DFT results

1. ordered InP0.875Sb0.125 (P-4m2): PET-OMAD-S (machine-learned potential) shear modulus (Hill average) 29.07 GPa, Young's modulus (Hill average) 75.29 GPa, elastic constant C11 106.7 GPa, elastic constant C12 28.79 GPa, elastic constant C13 48.62 GPa, elastic constant C33 85.99 GPa
2. Fe4ReTi (F-43m): PET-OMat-S (machine-learned potential) shear modulus (Hill average) 84.35 GPa, Young's modulus (Hill average) 217.2 GPa, elastic constant C11 262.7 GPa, elastic constant C12 123.9 GPa, elastic constant C44 96.11 GPa, Poisson's ratio (Hill average) 0.287
3. BaSCl (C2/m): PET-MAD-S 1.6 (machine-learned potential) shear modulus (Hill average) 8.75 GPa, Young's modulus (Hill average) 23.37 GPa, Poisson's ratio (Hill average) 0.335, longitudinal speed of sound in a polycrystal 3.042 km/s, transverse speed of sound in a polycrystal 1.514 km/s, elastic Debye temperature 163.3 K
4. PtTi (P213), in the unit cell of PtAl: r²SCAN shear modulus (Hill average) 8.10 GPa, Young's modulus (Hill average) 24.07 GPa, elastic constant C11 299.6 GPa, elastic constant C12 288.8 GPa, elastic constant C44 10.65 GPa, Poisson's ratio (Hill average) 0.486
5. H7Na3Si (P4/mbm): PET-MAD-S 1.6 (machine-learned potential) shear modulus (Hill average) 13.57 GPa, Young's modulus (Hill average) 34.90 GPa, elastic constant C11 37.00 GPa, elastic constant C12 25.10 GPa, elastic constant C13 15.65 GPa, elastic constant C33 59.34 GPa
6. CdMg2Se4Sn (C2/m): PET-OMat-S+D3(BJ) (machine-learned potential) shear modulus (Hill average) 33.89 GPa, Young's modulus (Hill average) 86.18 GPa, Poisson's ratio (Hill average) 0.271, longitudinal speed of sound in a polycrystal 4.426 km/s, transverse speed of sound in a polycrystal 2.479 km/s, elastic Debye temperature 291.4 K
7. FeV6W (P4/mmm): SevenNet-l3i5 (machine-learned potential) shear modulus (Hill average) 38.85 GPa, Young's modulus (Hill average) 109.2 GPa, elastic constant C11 243.9 GPa, elastic constant C12 166.6 GPa, elastic constant C13 160.0 GPa, elastic constant C33 269.0 GPa
8. AsCoNi (F-43m): PET-OMat-S (machine-learned potential) shear modulus (Hill average) 54.37 GPa, Young's modulus (Hill average) 146.8 GPa, elastic constant C11 212.5 GPa, elastic constant C12 137.9 GPa, elastic constant C44 69.97 GPa, Poisson's ratio (Hill average) 0.350
9. MnPd2Pt9 (P4/mmm), in the unit cell of MnCo2Pt9: MACE-MPA-0 (machine-learned potential) shear modulus (Hill average) 83.46 GPa, Young's modulus (Hill average) 227.7 GPa, elastic constant C11 348.1 GPa, elastic constant C12 243.2 GPa, elastic constant C13 242.3 GPa, elastic constant C33 354.9 GPa
10. Br10CsP2Rb3 (Pmm2): PET-MAD-S 1.6 (machine-learned potential) shear modulus (Hill average) 5.17 GPa, Young's modulus (Hill average) 13.37 GPa, Poisson's ratio (Hill average) 0.293, longitudinal speed of sound in a polycrystal 2.230 km/s, transverse speed of sound in a polycrystal 1.207 km/s, elastic Debye temperature 120.8 K
11. Au2Ba3OSr (Cmme): MACE-MPA-0 (machine-learned potential) shear modulus (Hill average) 16.14 GPa, Young's modulus (Hill average) 41.39 GPa, highest zone-centre vibration of the computed cell 298.0 cm⁻¹, energy relative to the Immm order -3.400 meV/atom, Poisson's ratio (Hill average) 0.282, longitudinal speed of sound in a polycrystal 2.861 km/s
12. Nb7Sn (I4/mmm): MACE-MPA-0 (machine-learned potential) shear modulus (Hill average) 38.83 GPa, Young's modulus (Hill average) 108.6 GPa, elastic constant C11 232.6 GPa, elastic constant C12 171.4 GPa, elastic constant C13 145.8 GPa, elastic constant C33 214.8 GPa
13. BaLaN5Ti2 (P4/mmm), in the unit cell of BaLaTi2O5: SevenNet-l3i5 (machine-learned potential) shear modulus (Hill average) 63.40 GPa, Young's modulus (Hill average) 168.7 GPa, elastic constant C11 258.8 GPa, elastic constant C12 142.3 GPa, elastic constant C13 134.0 GPa, elastic constant C33 184.7 GPa
14. Zr5Ta (P-62m): EAM (force field) shear modulus (Hill average) 30.34 GPa, Young's modulus (Hill average) 82.90 GPa, elastic constant C11 139.7 GPa, elastic constant C12 91.93 GPa, elastic constant C13 71.15 GPa, elastic constant C33 184.2 GPa
15. NbC (P-6m2): MACE-MPA-0 (machine-learned potential) shear modulus (Hill average) 81.53 GPa, Young's modulus (Hill average) 226.4 GPa, elastic constant C11 469.1 GPa, elastic constant C12 271.7 GPa, elastic constant C13 247.4 GPa, elastic constant C33 583.6 GPa [lab value: NbC (Fm-3m): shear modulus 167 GPa (average shear modulus), Young's modulus 488 GPa (room-temperature experiment of Brown et al. 1966)]
16. BSnTaZr (P3m1): PET-MAD-S 1.6 (machine-learned potential) shear modulus (Hill average) 81.08 GPa, Young's modulus (Hill average) 198.7 GPa, elastic constant C11 213.6 GPa, elastic constant C12 46.72 GPa, elastic constant C13 93.10 GPa, elastic constant C33 195.3 GPa
17. W5Se8 (C2/m): PET-MAD-S 1.6 (machine-learned potential) shear modulus (Hill average) 43.84 GPa, Young's modulus (Hill average) 113.6 GPa, Poisson's ratio (Hill average) 0.295, longitudinal speed of sound in a polycrystal 3.881 km/s, transverse speed of sound in a polycrystal 2.091 km/s, elastic Debye temperature 257.1 K
18. BrIN2Sn2 (Pmm2): PET-OMAD-S+D3(BJ) (machine-learned potential) shear modulus (Hill average) 29.62 GPa, Young's modulus (Hill average) 73.69 GPa, Poisson's ratio (Hill average) 0.244
19. Ce2ClNO (P3m1): SevenNet-l3i5 (machine-learned potential) shear modulus (Hill average) 30.89 GPa, Young's modulus (Hill average) 81.23 GPa, elastic constant C11 127.2 GPa, elastic constant C12 65.29 GPa, elastic constant C13 44.03 GPa, elastic constant C33 105.5 GPa
20. Au8Ag (I4/mmm): SevenNet-l3i5 (machine-learned potential) shear modulus (Hill average) 12.11 GPa, Young's modulus (Hill average) 35.23 GPa, elastic constant C11 146.0 GPa, elastic constant C12 121.8 GPa, elastic constant C13 122.5 GPa, elastic constant C33 145.9 GPa
21. Cu4Ni5Ru (P4/mmm): PET-OMat-S (machine-learned potential) shear modulus (Hill average) 78.55 GPa, Young's modulus (Hill average) 206.7 GPa, elastic constant C11 303.0 GPa, elastic constant C12 104.4 GPa, elastic constant C13 160.9 GPa, elastic constant C33 225.1 GPa
22. ordered Sn0.2Ge0.8Se (C2/m): SevenNet-l3i5 (machine-learned potential) shear modulus (Hill average) 31.40 GPa, Young's modulus (Hill average) 79.22 GPa, Poisson's ratio (Hill average) 0.261, longitudinal speed of sound in a polycrystal 4.175 km/s, transverse speed of sound in a polycrystal 2.373 km/s, elastic Debye temperature 272.5 K
23. Bi2SeSr4 (I4/mmm): GGA-PBEsol shear modulus (Hill average) 10.93 GPa, Young's modulus (Hill average) 29.40 GPa, Poisson's ratio (Hill average) 0.345
24. Co3Ni3Pd2 (Pmmm): PET-OMat-S (machine-learned potential) shear modulus (Hill average) 79.36 GPa, Young's modulus (Hill average) 206.6 GPa, Poisson's ratio (Hill average) 0.302, longitudinal speed of sound in a polycrystal 5.358 km/s, transverse speed of sound in a polycrystal 2.855 km/s, elastic Debye temperature 414.1 K
25. Co6Ni5Pd (Immm): EAM (force field) shear modulus (Hill average) 65.46 GPa, Young's modulus (Hill average) 174.7 GPa, Poisson's ratio (Hill average) 0.334, longitudinal speed of sound in a polycrystal 5.365 km/s, transverse speed of sound in a polycrystal 2.676 km/s, elastic Debye temperature 397.1 K
26. zinc-blende ZnSe (F-43m): WC shear modulus (Hill average) 28.57 GPa, Young's modulus (Hill average) 74.98 GPa, elastic constant C11 90.09 GPa, elastic constant C12 54.84 GPa, elastic constant C44 39.49 GPa [lab value: shear modulus 29.1 GPa, Young's modulus 67.2 GPa (polycrystal, 298 K, chemical vapour deposited), C11 80 GPa (300 K), C12 48.8 GPa (cubic, 293 K), C44 44.1 GPa (298 K)]
27. AsBa2SbSi (P21/m): PET-OMat-S (machine-learned potential) shear modulus (Hill average) 8.52 GPa, Young's modulus (Hill average) 23.08 GPa, Poisson's ratio (Hill average) 0.355, longitudinal speed of sound in a polycrystal 2.859 km/s, transverse speed of sound in a polycrystal 1.356 km/s, elastic Debye temperature 137.8 K
28. Nb4Ta2Ti (C2/m): PET-OMAD-S (machine-learned potential) shear modulus (Hill average) 19.63 GPa, Young's modulus (Hill average) 56.38 GPa, Poisson's ratio (Hill average) 0.436, longitudinal speed of sound in a polycrystal 4.033 km/s, transverse speed of sound in a polycrystal 1.357 km/s, elastic Debye temperature 177.4 K
29. AuBa6Ni (P-31c), in the unit cell of Ba6NiCu: PET-OMat-S (machine-learned potential) shear modulus (Hill average) 7.24 GPa, Young's modulus (Hill average) 18.40 GPa, elastic constant C11 23.41 GPa, elastic constant C12 9.59 GPa, elastic constant C13 7.52 GPa, elastic constant C33 24.40 GPa
30. LaCu3O4 (Pm-3n): MACE-MPA-0 (machine-learned potential) shear modulus (Hill average) 53.02 GPa, Young's modulus (Hill average) 142.5 GPa, elastic constant C11 243.1 GPa, elastic constant C12 107.2 GPa, elastic constant C44 44.87 GPa, Poisson's ratio (Hill average) 0.344
31. Bi2P2Ti3Zr (P-6m2), P3m1 configuration, 23% heteroatomic pairs: PET-OMat-S (machine-learned potential) shear modulus (Hill average) 53.54 GPa, Young's modulus (Hill average) 136.5 GPa, highest zone-centre vibration of the computed cell 392.2 cm⁻¹, Poisson's ratio (Hill average) 0.275, longitudinal speed of sound in a polycrystal 4.800 km/s, transverse speed of sound in a polycrystal 2.674 km/s
32. SnSSe (P2): rev-vdW-DF2 (remark: doubtful: it relaxed to a cell whose proportions differ from the given one's by over 8%) shear modulus (Hill average) 9.99 GPa, Young's modulus (Hill average) 26.25 GPa, Poisson's ratio (Hill average) 0.314